Calculated properties

β-NaFeO2-type lithium gallium disulfide by SCAN → unit cell dimension a 6.525 Å, unit-cell edge length b 7.843 Å, c-axis lattice parameter 6.234 Å [expt.: a = 6.519, b = 7.872, c = 6.238 Å (diffraction, on the paper's own axes)]
Ti₂Ga [P6₃/mmc, no. 194] by r2SCAN+D4 → unit cell dimension a 4.508 Å, c-axis lattice parameter 5.450 Å [expt.: a = 4.51, c = 5.5 Å (B8_2)]
monoclinic dibarium titanate by B3LYP → unit cell dimension a 6.251 Å, unit-cell edge length b 7.756 Å, c-axis lattice parameter 12.014 Å, interaxial angle β 117.49 °
disodium molybdate [Fd-3m, no. 227] by PBE+D3 → unit cell dimension a 9.094 Å [expt.: a = 9.109 Å (298 K, diffraction)]
C1b MnPtSn by AM05 → unit cell dimension a 6.114 Å [expt.: a = 6.263 Å (diffraction)]
NaBa₂Cu₃S₅ [C2/m, no. 12] by B3LYP → unit cell dimension a 16.909 Å, unit-cell edge length b 5.660 Å, c-axis lattice parameter 10.585 Å, interaxial angle β 98.46 °
La2S3 [Pnma] by B3LYP → unit cell dimension a 7.748 Å, unit-cell edge length b 4.195 Å, c-axis lattice parameter 16.145 Å [expt.: a = 7.66, b = 4.22, c = 15.95 Å (diffraction, on the paper's own axes)]
cubic thallous iodide by DFT (r2SCAN) → unit cell dimension a 4.245 Å [expt.: a = 4.21 Å (CsCl type)]
K₂CuIn₃Se₆ [C2/c, no. 15] by r2SCAN+D4 → unit cell dimension a 11.498 Å, unit-cell edge length b 11.507 Å, c-axis lattice parameter 21.280 Å, interaxial angle β 97.86 °
KTaO3 [Pm-3m] by optB88-vdW → unit cell dimension a 4.012 Å [expt.: a = 3.989 Å (perovskite)]
sodium indate [R-3m, no. 166] by DFT (r2SCAN) → unit cell dimension a 3.240 Å, c-axis lattice parameter 16.279 Å [expt.: a = 3.235, c = 16.35 Å (CsCl2I type)]
Mn₃B₄ [Immm, no. 71] by B3LYP → unit cell dimension a 2.954 Å, unit-cell edge length b 3.102 Å, c-axis lattice parameter 13.005 Å [expt.: a = 2.96, b = 3.032, c = 12.86 Å (diffraction, on the paper's own axes)]
titanium trisulphide [P2₁/m, no. 11] by revTPSS (remark: it relaxed far from the starting structure) → unit cell dimension a 5.010 Å, unit-cell edge length b 3.395 Å, c-axis lattice parameter 10.396 Å, interaxial angle β 94.33 ° [expt.: a = 4.948, b = 3.379, c = 8.748 Å (single crystal, single-crystal X-ray diffraction, on the paper's own axes)]
KGaSnSe₄ [I222, no. 23] by vdW-DF3-opt2 → unit cell dimension a 6.471 Å, unit-cell edge length b 8.094 Å, c-axis lattice parameter 8.095 Å
alamosite (lead(II) metasilicate) by revPBE+D3 → unit cell dimension a 11.222 Å, unit-cell edge length b 7.060 Å, c-axis lattice parameter 13.014 Å, interaxial angle β 119.37 ° [expt.: a = 11.195, b = 7.037 Å (single crystal, single-crystal X-ray diffraction, on the paper's own axes)]
olivine-type cadmium orthogermanate [Pnma, no. 62] by r2SCAN+rVV10 → unit cell dimension a 11.107 Å, unit-cell edge length b 6.573 Å, c-axis lattice parameter 5.210 Å [expt.: a = 11.12, b = 6.57, c = 5.19 Å (diffraction, on the paper's own axes)]
V6O13 [C2/m] by revPBE+D3 → unit cell dimension a 11.879 Å, unit-cell edge length b 3.670 Å, c-axis lattice parameter 10.178 Å, interaxial angle β 100.74 ° [expt.: a = 11.922, b = 3.68, c = 10.138 Å (on the paper's own axes)]
stannite-type CZGeSe by r2SCAN0 → unit cell dimension a 5.558 Å, c-axis lattice parameter 11.227 Å [expt.: a = 5.606 Å (reported as stannite, Cu/Zn disorder likely, X-ray diffraction)]
trisodium hexafluoroaluminate [P2₁/c, no. 14] by BEEF-vdW → unit cell dimension a 5.500 Å, unit-cell edge length b 5.708 Å, c-axis lattice parameter 9.642 Å, interaxial angle β 124.60 ° [expt.: a = 5.414 Å (monoclinic alpha phase, 295 K, P21/n setting, diffraction, on the paper's own axes)]
HfAu₃ [Pmmn, no. 59] by DFT-PBEsol → unit cell dimension a 4.781 Å, unit-cell edge length b 6.002 Å, c-axis lattice parameter 4.887 Å
marcasite-type ruthenium diarsenide [Pnnm, no. 58] by DFT-PBE → unit cell dimension a 5.482 Å, unit-cell edge length b 6.239 Å, c-axis lattice parameter 3.010 Å [expt.: a = 5.428, b = 6.183, c = 2.969 Å (diffraction, on the paper's own axes)]
B1 lead sulphide by HSEsol → unit cell dimension a 5.895 Å [expt.: a = 5.936 Å (galena)]
sulvanite-type copper niobium sulfide by HSE06+D3 → unit cell dimension a 5.411 Å [expt.: a = 5.5 Å (294 K, diffraction)]
K₃SmGa₃B₁₂S₁₂I [P6₃22, no. 182] by DFT (LDA) → unit cell dimension a 12.755 Å, c-axis lattice parameter 9.037 Å [expt.: a = 12.921, c = 9.318 Å (293 K, diffraction)]
α-strontium metatantalate by DFT (r2SCAN) → unit cell dimension a 11.047 Å, unit-cell edge length b 7.637 Å, c-axis lattice parameter 5.623 Å [expt.: a = 11.013, b = 7.632, c = 5.621 Å (diffraction, on the paper's own axes)]
wolframite-type magnesium molybdate by revPBE+D3 → unit cell dimension a 4.701 Å, unit-cell edge length b 5.724 Å, c-axis lattice parameter 4.902 Å, interaxial angle β 90.00 °
Na₂SrGeS₄ [R3c, no. 161] by vdW-DF3-opt2 → unit cell dimension a 23.465 Å, c-axis lattice parameter 6.924 Å [expt.: a = 23.543, c = 6.946 Å (296 K, diffraction)]
Fe2P-type Pt₂Ge by revPBE+D3 → unit cell dimension a 6.742 Å, c-axis lattice parameter 3.433 Å [expt.: a = 6.67, c = 3.52 Å (C22)]
orthorhombic palladium disulfide [Pbca, no. 61] by HSEsol → unit cell dimension a 5.408 Å, unit-cell edge length b 5.492 Å, c-axis lattice parameter 7.887 Å [expt.: a = 5.46, b = 5.541, c = 7.531 Å (powder, on the paper's own axes)]
antimony sulfide bromide [Pnma, no. 62] by r2SCAN+rVV10 → unit cell dimension a 8.332 Å, unit-cell edge length b 3.948 Å, c-axis lattice parameter 9.774 Å [expt.: a = 8.178, b = 3.934, c = 9.7 Å (diffraction, on the paper's own axes)]
D-type dierbium trisulfide by rev-vdW-DF2 → unit cell dimension a 10.057 Å, unit-cell edge length b 3.952 Å, c-axis lattice parameter 17.422 Å, interaxial angle β 98.67 °
Na [Im-3m] by optB88-vdW → unit cell dimension a 4.159 Å [expt.: a = 4.291 Å (cI2)]